Relaxed structures from a DFT study of interstitial Si in BaTiO3 (R3m)

They can include metastable forms and reference structures, such as a clean host or a free molecule. Learned potentials proposed many of the starting structures, and made any amorphous part.

A periodic cell (Ba12O36SiTi12, charge +2), relaxed in r2SCAN with forces of up to 0.17 eV/Å left:
61
Lattice="-5.6797 6.5584 -4.6628 2.8399 8.198 4.6628 5.6797 6.5584 -4.6628" pbc="T T T"
Ba 0.027 13.145 -9.248
O 2.82 9.874 -6.957
Ba 0.028 9.844 -6.892
O 1.371 12.305 -6.896
Ti 2.953 8.267 -5.863
Ti 0.1 13.184 -5.758
Ti -2.916 8.162 -5.662
O 4.208 8.987 -4.667
O -2.857 6.601 -4.612
Ba -0.019 6.594 -4.606
O -4.251 9.014 -4.614
O -1.445 9.049 -4.579
O 1.371 9.045 -4.606
O -0.063 11.455 -4.556
Ba 2.834 11.488 -4.635
O 1.376 13.94 -4.639
Ba -0.02 16.361 -4.601
O 2.827 16.404 -4.56
Ba -2.88 11.509 -3.731
Ti 0.009 9.857 -3.551
Ti -2.731 4.899 -3.417
Ti 5.669 9.879 -3.447
Ti 2.807 14.792 -3.286
O 4.148 5.648 -2.452
Ba 5.641 13.152 -2.452
O 1.567 5.631 -2.442
O 4.18 10.644 -2.352
Ba 0.026 3.288 -2.315
O -1.417 5.708 -2.309
O 0.044 8.083 -2.279
O 5.589 8.093 -2.27
Ba 2.835 8.182 -2.329
O 1.424 10.663 -2.29
Ba 0.027 13.135 -2.254
O 2.811 13.151 -2.34
O 1.437 15.587 -2.271
O 4.229 15.577 -2.339
O -1.364 15.688 -2.274
Ba -2.824 8.162 -2.233
O 6.886 10.447 -2.184
O -1.314 10.563 -2.073
Si 2.875 4.892 -1.678
Ti 2.806 11.357 -1.22
Ti -0.018 6.656 -1.07
Ti -2.673 11.379 -0.9
O 4.25 12.308 -0.151
O 7.103 12.289 -0.154
O 5.661 14.771 -0.14
O -1.376 7.342 -0.012
O 1.437 7.355 0.035
O 2.841 9.909 -0.004
O 0.024 4.86 0.053
O 4.223 7.396 0.079
Ba 0.064 9.817 0.054
O -1.438 12.301 0.107
O 1.37 12.341 0.058
Ti 5.674 13.121 0.599
Ti 2.918 8.177 1.209
O 5.712 11.592 2.237
O 1.386 9.12 2.339
O 2.893 6.85 2.489

A periodic cell (Ba12O36SiTi12, charge +4), relaxed in r2SCAN with forces of up to 0.23 eV/Å left:
61
Lattice="-5.6797 6.5584 -4.6628 2.8399 8.198 4.6628 5.6797 6.5584 -4.6628" pbc="T T T"
Ba 0.025 13.096 -9.258
O 1.371 12.28 -6.99
O -2.819 9.787 -6.859
O -1.427 12.329 -6.855
O 1.494 17.257 -6.857
Ti -0.139 13.052 -5.799
Ba 2.448 11.253 -4.925
O -2.831 6.504 -4.583
O 1.332 8.974 -4.567
Ba -2.882 11.448 -4.591
O -0.085 11.455 -4.609
O 1.473 13.919 -4.576
O -1.391 13.956 -4.595
O 2.91 16.309 -4.594
O 2.864 6.536 -4.493
O -1.427 8.978 -4.539
O 4.273 9.063 -4.543
O 1.444 18.859 -4.475
O 4.275 13.653 -4.38
Ti -0.097 9.726 -3.525
Ti 5.666 9.652 -3.491
Ti 2.698 14.814 -3.508
Si 4.269 12.288 -3.402
O 4.294 10.926 -2.422
O 3.085 12.973 -2.43
Ba -0.036 3.247 -2.295
Ba -2.886 8.134 -2.294
Ba 2.788 8.179 -2.319
Ba 0.007 13.073 -2.314
O 1.459 15.511 -2.266
O 5.666 17.949 -2.273
Ba 2.794 17.989 -2.326
O -1.407 5.711 -2.22
O 1.376 5.701 -2.166
O -0.053 8.155 -2.203
O 5.632 8.251 -2.248
O -1.409 10.622 -2.235
O 1.472 10.654 -2.241
O -2.715 13.116 -2.232
O 4.335 15.516 -2.222
O -1.354 15.595 -2.244
Ba 6.128 13.291 -1.951
Ti -0.022 6.515 -1.29
Ti -2.762 11.385 -1.203
Ti -0.057 16.397 -1.209
Ti 5.658 16.362 -1.229
Ti 2.684 11.367 -1.04
O 2.905 9.837 0.029
Ba 5.678 9.868 0.014
O 1.458 12.287 0.021
Ba 2.858 14.713 -0.001
O 1.384 2.486 0.079
Ba 0.003 9.763 0.079
O -1.362 12.256 0.079
O 4.323 12.313 0.118
O 1.5 7.399 0.16
O -0.213 5.053 0.29
Ti 2.878 8.126 1.146
Ti -0.092 13.141 1.099
Ti 5.665 13.077 1.165
O 1.477 9.056 2.451

A periodic cell (Ba12O36SiTi12), relaxed in r2SCAN with forces of up to 0.31 eV/Å left:
61
Lattice="-5.6797 6.5584 -4.6628 2.8399 8.198 4.6628 5.6797 6.5584 -4.6628" pbc="T T T"
Ba 0.005 9.873 -6.972
O 1.368 12.322 -7.028
O -2.823 9.787 -6.925
O 2.783 9.801 -6.933
O -1.434 12.284 -6.948
Ti -2.718 8.239 -5.814
Ti 2.874 8.307 -5.754
Ti -0.066 13.228 -5.837
Ba 2.649 11.683 -4.901
O 4.287 8.879 -4.79
O -4.207 8.925 -4.691
O 1.345 13.924 -4.674
O -2.847 6.51 -4.628
O 2.807 6.511 -4.579
Ba 0.01 6.595 -4.599
Ba 5.668 6.553 -4.65
O -1.448 8.965 -4.642
O -0.039 11.428 -4.613
Ba -2.777 11.499 -4.638
O 4.207 13.916 -4.586
O 2.847 16.355 -4.566
O 1.462 9.044 -4.548
Ba 0.103 16.339 -4.502
Ti -2.854 4.987 -3.534
Ti 6.037 9.82 -3.508
Ti 0.084 9.921 -3.442
Ti 2.93 14.815 -3.448
Si 3.866 10.329 -2.82
Ba -0.011 3.297 -2.263
O -1.464 5.725 -2.286
Ba -2.774 8.197 -2.281
O 5.636 8.226 -2.294
O -4.118 10.599 -2.311
O -1.462 10.65 -2.258
O -2.83 13.073 -2.256
Ba 0.002 13.146 -2.337
O 2.816 13.064 -2.256
Ba 5.769 13.261 -2.311
O 1.429 15.538 -2.25
O 4.21 15.536 -2.289
O 1.343 5.697 -2.164
Ba 2.667 7.894 -2.212
O -0.041 8.13 -2.24
O 1.195 10.676 -2.235
O 4.687 11.07 -1.688
Ti -2.749 11.518 -1.187
Ti -0.004 6.557 -1.124
Ti 2.808 11.617 -1.026
O 4.24 7.357 -0.002
Ba -0.002 9.845 0.048
O 2.83 9.809 0.012
O -1.442 12.284 0.038
O 1.366 7.334 0.053
O 1.351 12.306 0.091
O 7.042 12.282 0.051
O -0.065 4.856 0.158
O 4.159 12.408 0.254
Ti 5.692 13.082 1.113
Ti 2.846 8.321 1.209
O 1.439 9.011 2.305
O 4.23 8.977 2.316

A periodic cell (Ba12O36SiTi12, charge +3, atomic moments summing to 0.7 μB), relaxed in r2SCAN with forces of up to 0.23 eV/Å left:
61
Lattice="-5.6797 6.5584 -4.6628 2.8399 8.198 4.6628 5.6797 6.5584 -4.6628" pbc="T T T"
Ba 0.033 13.143 -9.251
O 2.829 9.871 -6.952
Ba 0.046 9.836 -6.888
O 1.379 12.309 -6.881
O -0.071 14.668 -6.925
Ti 2.966 8.268 -5.873
Ti 0.128 13.188 -5.753
Ti -2.901 8.14 -5.646
O 4.214 8.986 -4.667
O -2.859 6.596 -4.602
Ba -0.027 6.59 -4.606
O -4.243 9.015 -4.623
O -1.455 9.048 -4.579
O 1.365 9.053 -4.598
O -0.075 11.453 -4.555
Ba 2.846 11.496 -4.63
O 1.38 13.945 -4.627
Ba -0.016 16.357 -4.61
O 2.813 16.419 -4.547
Ba -2.872 11.506 -3.844
Ti 0.032 9.849 -3.559
Ti -2.718 4.899 -3.406
Ti 5.671 9.886 -3.443
Ti 2.807 14.783 -3.269
Ba 5.652 13.151 -2.472
O 1.577 5.625 -2.395
O 4.171 5.655 -2.413
Ba 0.026 3.277 -2.312
O -1.406 5.708 -2.304
O 0.031 8.105 -2.278
Ba 2.846 8.19 -2.319
O 4.183 10.639 -2.345
O 1.405 10.66 -2.288
O 2.81 13.146 -2.336
O 1.433 15.581 -2.256
O 4.227 15.579 -2.332
O -1.382 15.659 -2.278
Ba -2.827 8.181 -2.226
O 6.928 10.508 -2.212
Ba 0.021 13.123 -2.248
O -1.391 10.621 -2.077
Si 2.896 4.873 -1.773
Ti 2.798 11.35 -1.221
Ti -0.035 6.678 -1.07
Ti -2.669 11.382 -0.87
O 4.231 12.309 -0.15
O 7.094 12.296 -0.144
O 5.649 14.784 -0.132
O 1.428 7.343 0.024
O -1.382 7.351 -0.009
Ba 0.058 9.822 0.049
O 2.834 9.904 -0.007
O 0.027 4.851 0.061
O 4.214 7.39 0.085
O -1.452 12.306 0.129
O 1.365 12.339 0.064
Ti 5.658 13.125 0.538
Ti 2.939 8.177 1.225
O 1.388 9.109 2.341
O 5.716 11.57 2.254
O 2.862 6.779 2.46

A periodic cell (Ba12O36SiTi12, charge +2), relaxed in r2SCAN with forces of up to 0.38 eV/Å left:
61
Lattice="-5.6797 6.5584 -4.6628 2.8399 8.198 4.6628 5.6797 6.5584 -4.6628" pbc="T T T"
Ba 0.004 9.844 -6.997
O 1.375 12.252 -7.02
O -2.854 9.808 -6.934
O 2.834 9.805 -6.909
O -1.403 12.277 -6.949
Ti -3.01 8.288 -5.881
Ti -0.004 12.973 -5.912
Ti 2.98 8.283 -5.791
O 1.477 13.982 -4.938
O 2.821 16.326 -4.905
Ba -2.827 11.462 -4.68
O 0.035 11.56 -4.665
O -1.363 9.046 -4.636
O 1.425 9.058 -4.563
O 4.263 9.05 -4.6
Ba 2.82 11.445 -4.621
O 1.399 18.827 -4.613
O 2.842 6.512 -4.54
Si 2.819 14.761 -4.487
Ba 0.031 6.513 -4.18
Ti 0.016 9.726 -3.517
Ti 5.628 9.803 -3.35
Ba -2.841 8.171 -2.643
O 5.66 8.225 -2.366
Ba -0.027 3.279 -2.291
Ba 2.832 8.156 -2.291
O -0.001 8.29 -2.308
O 4.271 10.613 -2.254
O -1.445 10.728 -2.342
Ba -0.041 13.077 -2.346
Ba 5.716 13.088 -2.277
Ti 2.82 14.734 -2.25
O -1.431 5.698 -2.246
O 1.397 5.746 -2.175
O 1.443 10.667 -2.218
O 2.868 12.95 -2.171
O 1.272 15.62 -2.202
O 4.349 15.635 -2.115
Ti -2.789 11.479 -1.3
Ti 0.008 6.415 -1.076
Ti 2.753 11.339 -1.069
O -1.488 7.439 -0.216
O 1.397 2.469 -0.008
Ba 0.001 9.815 0.035
Ba 5.648 9.83 0.018
O -1.418 12.231 0.019
O 0.002 14.643 0.047
Ba 8.505 14.731 -0.004
O -0.052 4.985 0.077
O 1.387 7.398 0.1
O 4.219 7.41 0.064
O 2.827 9.812 0.084
O 1.416 12.25 0.078
O 4.278 12.288 0.114
Ti 2.841 8.133 1.126
Ti -0.032 13.093 1.104
Ti 5.71 13.085 1.066
O 1.411 4.122 2.308
O 2.827 6.562 2.363
O 1.398 9.034 2.435
O 4.239 9.021 2.388

A periodic cell (Ba12O36SiTi12, charge +3, atomic moments summing to 0.8 μB), relaxed in r2SCAN with forces of up to 0.31 eV/Å left:
61
Lattice="-5.6797 6.5584 -4.6628 2.8399 8.198 4.6628 5.6797 6.5584 -4.6628" pbc="T T T"
Ba 0.007 9.852 -6.982
O 1.384 12.278 -6.992
O -2.845 9.801 -6.948
O 2.837 9.806 -6.899
O -1.407 12.278 -6.947
Ti -3.016 8.291 -5.893
Ti -0.04 12.963 -5.914
Ti 2.997 8.278 -5.785
O 1.46 13.978 -4.825
O 2.814 16.337 -4.797
Ba -2.834 11.453 -4.672
O 0.021 11.556 -4.659
O 2.841 6.517 -4.552
O -1.368 9.045 -4.634
O 1.413 9.049 -4.555
O 4.269 9.041 -4.592
Ba 2.82 11.427 -4.621
Si 2.808 14.768 -4.645
O 1.402 18.831 -4.617
Ba 0.017 6.516 -4.248
Ti 0.019 9.721 -3.511
Ti 5.622 9.806 -3.34
Ba -2.847 8.175 -2.692
Ti 2.845 14.727 -2.351
Ba -0.028 3.282 -2.288
Ba 2.824 8.158 -2.3
O 5.679 8.224 -2.343
O -0.024 8.27 -2.296
O 4.274 10.618 -2.26
O -1.457 10.705 -2.306
O -2.845 13.113 -2.294
Ba -0.05 13.068 -2.337
Ba 5.731 13.08 -2.287
O -1.427 15.573 -2.288
O -1.422 5.742 -2.239
O 1.395 5.746 -2.2
O 1.443 10.667 -2.217
O 2.863 12.969 -2.171
O 1.318 15.597 -2.183
O 4.341 15.631 -2.122
Ti -2.798 11.508 -1.308
Ti 0.036 6.41 -1.113
Ti 2.745 11.339 -1.06
O -1.498 7.439 -0.091
O 1.405 2.46 -0.017
Ba 0.011 9.825 0.041
Ba 5.632 9.842 0.018
O -1.419 12.242 0.038
O 0.001 14.644 0.046
Ba 8.508 14.734 -0.005
O -0.039 4.986 0.067
O 1.394 7.4 0.092
O 4.216 7.407 0.057
O 2.829 9.813 0.082
O 1.42 12.254 0.082
O 4.275 12.289 0.1
Ti 5.705 13.083 1.043
Ti 2.843 8.137 1.111
Ti -0.046 13.093 1.108
O 1.424 4.106 2.334
O 1.398 9.034 2.434

A periodic cell (Ba12O36SiTi12, charge +2), relaxed in r2SCAN with forces of up to 0.32 eV/Å left:
61
Lattice="-5.6797 6.5584 -4.6628 2.8399 8.198 4.6628 5.6797 6.5584 -4.6628" pbc="T T T"
Ba 0.031 9.843 -6.985
O 1.362 12.243 -7.034
O -1.419 12.264 -6.962
O 2.81 9.78 -6.924
Ti 0.001 12.988 -5.898
Ti 2.98 8.281 -5.79
Ti -2.878 8.365 -5.804
O 1.484 13.965 -4.943
O 2.822 16.308 -4.916
O -1.449 8.993 -4.726
O 0.026 11.555 -4.682
O 4.241 9.032 -4.613
O 1.4 9.053 -4.559
Ba 2.841 11.442 -4.613
Ba -2.813 11.484 -4.649
O 2.836 6.496 -4.533
Si 2.831 14.744 -4.489
Ba 0.064 6.568 -4.17
Ti -2.806 4.964 -3.477
Ti 0.129 9.803 -3.403
Ti 5.641 9.825 -3.33
Ba -2.84 8.208 -2.642
O 5.652 8.204 -2.37
O -1.458 10.707 -2.373
O 7.052 10.655 -2.369
O 2.81 3.264 -2.297
O -1.513 5.66 -2.323
Ba 2.861 8.181 -2.268
O -0.022 8.284 -2.307
O 1.378 10.644 -2.273
O 4.264 10.61 -2.261
Ba -0.044 13.07 -2.315
Ba 5.723 13.091 -2.269
O 1.217 15.592 -2.287
Ba -0.005 3.288 -2.249
O 1.393 5.74 -2.186
O 2.827 12.922 -2.214
Ti 2.772 14.709 -2.246
O 4.308 15.6 -2.07
Ti -2.738 11.495 -1.255
Ti 0.11 6.485 -1.009
Ti 2.833 11.411 -0.964
O -1.492 7.414 -0.245
O 1.396 2.451 -0.032
O 4.231 7.397 0.05
Ba 5.667 9.83 0.021
O -1.483 12.198 -0.034
O -0.006 14.639 0.026
Ba -2.827 14.749 -0.006
O -0.066 4.977 0.055
O 1.341 7.374 0.062
Ba 0.019 9.829 0.062
O 2.809 9.807 0.057
O 1.421 12.234 0.056
O 4.225 12.266 0.077
O 7.057 12.268 0.054
Ti 5.766 13.111 1.108
Ti 2.941 8.184 1.216
O 2.806 6.552 2.344
O 4.182 8.991 2.333
O 1.377 9.02 2.421

A periodic cell (Ba26O78SiTi26, charge +2), relaxed in r2SCAN with forces of up to 0.12 eV/Å left:
131
Lattice="-2.8399 11.4772 -4.6628 -8.5196 -1.6396 -9.3255 -5.6797 6.5584 9.3255" pbc="T T T"
Ba -11.347 9.825 -13.961
O -9.919 4.133 -11.538
O -9.97 9.036 -11.55
Ti -11.371 9.824 -10.561
Ba -8.546 8.178 -9.322
O -8.519 3.238 -9.199
O -9.991 5.756 -9.224
O -11.38 8.183 -9.229
O -12.828 10.664 -9.213
O -9.925 10.676 -9.23
O -7.135 10.669 -9.173
Ti -11.379 6.562 -8.25
Ti -8.525 1.646 -8.2
Ti -8.54 11.446 -8.22
Ba -8.569 4.921 -6.986
Ba -11.356 9.853 -6.989
O -8.516 -0.026 -6.881
O -9.975 2.465 -6.889
O -7.111 2.474 -6.857
O -11.384 4.89 -6.893
O -5.723 4.927 -6.883
O -12.804 7.412 -6.863
O -9.93 7.397 -6.928
O -7.136 7.401 -6.929
O -8.543 9.824 -6.922
Ba -5.671 9.816 -6.936
O -12.779 12.319 -6.898
O -9.99 12.314 -6.881
Ti -8.527 8.19 -5.976
Ti -11.372 3.275 -5.904
Ti -11.386 13.108 -5.908
Ti -5.852 3.318 -5.737
Ba -11.374 6.555 -4.675
Ba -5.676 6.553 -4.656
Ba -8.53 11.481 -4.673
Ba -8.561 1.616 -4.628
O -9.925 4.085 -4.578
O -7.129 4.086 -4.568
O -8.533 6.501 -4.631
O -12.795 9.049 -4.559
O -10.014 9.053 -4.619
O -7.06 9.062 -4.628
O -4.275 9.064 -4.578
Ba -14.223 11.501 -4.634
O -11.399 11.472 -4.579
O -15.585 13.96 -4.554
O -12.8 13.96 -4.555
O -5.694 1.631 -4.532
O -4.255 4.116 -4.53
O -5.676 11.521 -4.538
O -9.917 13.973 -4.549
Ti -14.197 14.755 -3.571
Ti -8.615 4.924 -3.527
Ti -2.845 4.891 -3.53
Ti -5.661 9.762 -3.521
Ti -11.324 9.894 -3.54
Ba -8.527 8.195 -2.642
Ba -11.379 3.26 -2.317
Ba -5.694 3.264 -2.275
O -9.963 5.717 -2.319
O -7.066 5.737 -2.299
Ba -14.217 8.211 -2.273
O -11.401 8.165 -2.299
O -5.673 8.229 -2.325
Ba -2.839 8.192 -2.329
O -9.963 10.686 -2.315
O -7.135 10.712 -2.296
Ba -11.375 13.094 -2.319
Ba -5.674 13.12 -2.279
O -8.534 3.269 -2.233
O -2.853 3.328 -2.18
O -12.76 5.727 -2.233
O -4.285 5.785 -2.242
O -12.81 10.668 -2.221
O -4.249 10.676 -2.225
O -14.199 13.09 -2.221
O -8.543 13.115 -2.249
O -12.758 15.567 -2.194
O -4.25 0.843 -2.136
Ti -5.687 6.495 -1.27
Ti -11.41 6.567 -1.282
Ti -8.494 11.496 -1.296
Ti -14.209 11.483 -1.245
Ti -2.834 1.571 -1.03
O -9.876 7.399 -0.212
O -7.163 7.435 -0.213
O -8.548 9.766 -0.215
Ba -8.536 4.886 0.025
Ba -2.846 4.925 0.017
Ba -11.399 9.843 0.023
Ba -5.661 9.85 0.026
Ba -8.517 14.735 0.041
O -4.29 2.503 0.149
O -1.402 2.479 0.147
O -11.33 4.91 0.109
O -5.716 4.953 0.08
O -12.769 7.39 0.096
O -4.282 7.419 0.101
O -12.764 12.304 0.111
O -9.981 12.274 0.109
O -7.116 12.266 0.088
O -11.361 14.728 0.11
O -5.709 14.707 0.106
Si -8.529 8.2 0.218
Ti -5.701 3.278 1.122
Ti -11.37 13.017 1.143
Ti -5.698 13.106 1.106
O -4.262 4.125 2.441
Ba -11.418 6.518 2.358
Ba -5.643 6.541 2.362
Ba -8.528 11.531 2.378
O -9.921 13.944 2.436
O -7.133 13.935 2.43
O -8.507 16.364 2.445
O -7.124 4.099 2.462
Ti -8.547 8.202 2.466
O -10.087 9.104 2.517
O -5.682 11.47 2.456
O -8.533 6.419 2.565
O -7.003 9.091 2.562
Ti -8.526 14.741 3.442
Ti -8.522 4.732 3.56
Ti -5.544 9.937 3.557
O -7.081 5.738 4.819
O -4.284 5.746 4.759
O -5.68 8.166 4.821
O -7.125 10.678 4.804
O -8.528 13.109 4.759
Ba -8.513 8.193 5.197
Ti -5.663 6.529 5.768
O -7.123 7.405 7.202

A periodic cell (Ba26O78SiTi26, charge +2), relaxed in r2SCAN:
131
Lattice="-2.8399 11.4772 -4.6628 -8.5196 -1.6396 -9.3255 -5.6797 6.5584 9.3255" pbc="T T T"
Ba -11.32 9.841 -13.942
O -9.915 4.13 -11.542
O -9.946 9.037 -11.539
Ti -11.326 9.842 -10.537
Ba -8.524 8.191 -9.304
O -8.508 3.24 -9.199
O -9.961 5.752 -9.217
O -11.357 8.179 -9.215
O -12.81 10.669 -9.199
O -9.91 10.678 -9.224
O -7.11 10.671 -9.168
O -14.207 13.069 -9.205
Ti -11.349 6.565 -8.238
Ti -8.477 11.481 -8.188
Ti -8.437 1.695 -8.144
Ba -8.533 4.928 -6.968
Ba -11.321 9.863 -6.982
O -8.5 -0.029 -6.876
O -9.962 2.469 -6.88
O -7.125 2.461 -6.885
O -11.36 4.895 -6.88
O -5.701 4.925 -6.866
O -12.783 7.414 -6.856
O -9.907 7.394 -6.914
O -7.112 7.402 -6.913
O -8.524 9.817 -6.909
Ba -5.648 9.835 -6.915
O -12.769 12.32 -6.89
O -9.982 12.323 -6.864
Ti -8.502 8.204 -5.961
Ti -11.344 3.285 -5.89
Ti -11.359 13.122 -5.891
Ti -5.761 3.376 -5.68
Ba -11.347 6.565 -4.664
Ba -8.492 11.495 -4.664
Ba -8.518 1.626 -4.62
O -9.906 4.085 -4.567
O -7.109 4.079 -4.564
O -8.506 6.495 -4.608
Ba -5.655 6.58 -4.642
O -9.986 9.053 -4.609
O -7.036 9.068 -4.611
O -4.249 9.069 -4.564
Ba -14.196 11.506 -4.62
O -11.379 11.47 -4.566
O -5.673 1.633 -4.53
O -4.273 4.102 -4.549
O -12.78 9.049 -4.55
O -5.658 11.526 -4.537
O -15.57 13.957 -4.542
O -12.785 13.959 -4.54
O -9.899 13.978 -4.536
Ti -14.178 14.765 -3.563
Ti -8.594 4.937 -3.513
Ti -2.799 4.915 -3.496
Ti -5.625 9.774 -3.497
Ti -11.283 9.91 -3.522
Ba -8.498 8.207 -2.625
Ba -11.357 3.268 -2.305
O -9.937 5.718 -2.307
O -7.043 5.736 -2.287
Ba -14.185 8.217 -2.251
O -11.377 8.162 -2.284
O -5.649 8.23 -2.311
Ba -2.82 8.202 -2.311
O -9.946 10.683 -2.305
O -7.107 10.72 -2.282
Ba -11.35 13.098 -2.307
Ba -5.636 13.132 -2.264
O -4.269 0.825 -2.169
O -8.516 3.268 -2.215
Ba -5.666 3.262 -2.245
O -2.845 3.331 -2.174
O -12.731 5.73 -2.221
O -4.27 5.779 -2.237
O -12.795 10.671 -2.208
O -4.23 10.678 -2.214
O -14.183 13.087 -2.207
O -8.521 13.12 -2.238
O -12.737 15.563 -2.178
Ti -5.665 6.489 -1.251
Ti -11.383 6.587 -1.277
Ti -8.442 11.514 -1.262
Ti -14.188 11.494 -1.23
Ti -2.756 1.606 -0.979
O -9.845 7.401 -0.2
O -7.135 7.44 -0.195
O -8.519 9.77 -0.201
Ba -8.515 4.89 0.042
Ba -2.823 4.926 0.038
Ba -11.363 9.853 0.038
Ba -5.631 9.853 0.041
O -1.412 2.472 0.134
O -11.31 4.908 0.128
O -5.695 4.957 0.09
O -12.748 7.396 0.103
O -4.251 7.418 0.113
O -12.743 12.305 0.121
O -9.963 12.282 0.125
O -7.104 12.265 0.091
O -11.338 14.732 0.127
Ba -8.489 14.745 0.054
O -4.275 2.502 0.151
Si -8.5 8.204 0.237
Ti -5.674 3.276 1.143
Ti -5.652 13.124 1.133
Ti -11.347 13.039 1.154
O -4.246 4.127 2.448
Ba -11.395 6.526 2.38
Ba -5.626 6.545 2.368
Ba -8.498 11.541 2.388
O -9.9 13.944 2.449
O -7.115 13.934 2.446
O -7.104 4.1 2.477
Ti -8.539 8.208 2.486
O -10.093 9.093 2.498
O -5.663 11.471 2.467
O -8.485 16.363 2.459
O -8.513 6.424 2.574
O -6.995 9.096 2.594
Ti -8.504 14.757 3.448
Ti -8.503 4.74 3.573
Ti -5.51 9.938 3.564
O -7.054 5.747 4.832
O -4.26 5.751 4.771
O -5.654 8.173 4.832
O -7.121 10.683 4.823
O -8.518 13.094 4.777
Ba -8.481 8.203 5.22
Ti -5.638 6.544 5.778
O -7.096 7.405 7.207

A periodic cell (Ba26O78SiTi26, charge +4), relaxed in r2SCAN:
131
Lattice="-2.8399 11.4772 -4.6628 -8.5196 -1.6396 -9.3255 -5.6797 6.5584 9.3255" pbc="T T T"
O -9.948 4.088 -11.534
O -9.99 9.066 -11.55
Ti -11.369 9.797 -10.544
O -11.327 8.155 -9.263
Ba -8.507 8.183 -9.285
O -12.797 10.676 -9.222
O -9.927 10.677 -9.237
O -7.129 10.653 -9.236
O -8.754 3.422 -9.02
O -9.937 5.481 -9.027
Ti -8.53 11.446 -8.251
Ti -8.514 1.482 -8.168
Ti -11.51 6.661 -8.163
Si -9.949 4.111 -8.046
O -9.929 2.745 -7.069
O -11.126 4.81 -7.075
Ba -5.675 9.817 -6.989
Ba -11.362 9.858 -6.971
O -8.558 0.061 -6.909
O -7.05 2.514 -6.881
O -5.578 4.901 -6.857
O -12.737 7.322 -6.923
O -9.875 7.4 -6.891
O -7.075 7.478 -6.852
O -8.536 9.847 -6.904
O -12.775 12.318 -6.903
O -9.988 12.32 -6.9
Ba -8.076 5.168 -6.638
Ti -5.615 3.222 -5.89
Ti -8.532 8.272 -5.888
Ti -11.38 13.103 -5.909
Ti -11.505 3.197 -5.686
Ba -2.85 11.441 -4.666
Ba -14.207 11.49 -4.655
Ba -8.548 11.482 -4.653
O -5.665 1.614 -4.577
O -11.313 1.657 -4.641
Ba -8.502 1.667 -4.638
O -9.892 4.132 -4.566
O -4.201 4.086 -4.578
Ba -11.333 6.563 -4.649
Ba -5.63 6.602 -4.612
O -12.755 9.022 -4.572
O -9.966 9.044 -4.571
O -4.29 9.042 -4.553
O -7.089 9.074 -4.553
O -11.394 11.443 -4.551
O -5.669 11.474 -4.584
O -15.615 13.949 -4.551
O -9.972 13.925 -4.553
O -7.094 4.134 -4.491
O -8.502 6.561 -4.501
O -12.842 13.946 -4.541
Ti -2.873 4.929 -3.603
Ti -11.371 9.819 -3.583
Ti -5.699 9.841 -3.58
Ti -14.218 14.775 -3.587
Ti -8.537 4.919 -3.506
Ba -5.736 3.244 -2.355
O -2.852 3.183 -2.283
Ba -11.363 3.28 -2.293
O -4.334 5.741 -2.303
Ba -14.225 8.19 -2.314
Ba -8.541 8.219 -2.325
Ba -2.875 8.183 -2.332
Ba -11.395 13.098 -2.316
Ba -5.731 13.106 -2.331
O -4.236 0.794 -2.248
O -8.543 3.263 -2.21
O -12.756 5.76 -2.236
O -9.973 5.752 -2.22
O -7.117 5.769 -2.203
O -11.365 8.175 -2.241
O -5.699 8.186 -2.232
O -12.843 10.636 -2.174
O -9.93 10.678 -2.225
O -7.13 10.697 -2.235
O -4.234 10.702 -2.219
O -14.267 13.086 -2.164
O -8.544 13.107 -2.24
O -12.772 15.58 -2.225
Ti -2.888 1.561 -1.252
Ti -11.362 6.563 -1.27
Ti -14.213 11.478 -1.277
Ti -8.549 11.463 -1.254
Ti -5.78 6.585 -1.239
Ba -3.225 4.698 -0.285
Ba -8.55 4.911 0.023
Ba -5.732 9.844 -0.004
Ba -11.361 9.854 0.034
Ba -8.546 14.739 0.014
O -4.341 2.422 0.073
O -1.398 2.505 0.105
O -11.392 4.905 0.111
O -5.751 4.865 0.09
O -9.921 7.398 0.102
O -7.113 7.393 0.087
O -4.211 7.386 0.098
O -12.829 7.469 0.083
O -8.527 9.817 0.099
O -9.944 12.32 0.087
O -7.055 12.337 0.105
O -11.344 14.742 0.087
O -12.738 12.322 0.155
Ti -5.788 3.223 1.113
Ti -8.551 8.191 1.079
Ti -5.671 13.03 1.136
Ti -11.304 13.141 1.07
Ba -11.35 6.545 2.345
Ba -5.719 6.531 2.331
Ba -8.524 11.485 2.323
O -7.131 4.088 2.424
O -4.206 4.134 2.432
O -8.514 6.519 2.421
O -9.926 9.006 2.423
O -7.037 9.036 2.433
O -5.655 11.455 2.403
O -9.889 13.967 2.421
O -7.104 13.962 2.417
O -8.49 16.377 2.406
Ti -8.549 4.899 3.41
Ti -8.499 14.77 3.397
Ti -5.767 9.857 3.499
O -4.221 5.771 4.687
Ba -8.53 8.175 4.667
O -7.075 10.651 4.717
O -8.504 13.068 4.748
O -7.043 5.759 4.76
O -5.665 8.178 4.755
Ti -5.754 6.599 5.797
O -7.096 7.36 7.061
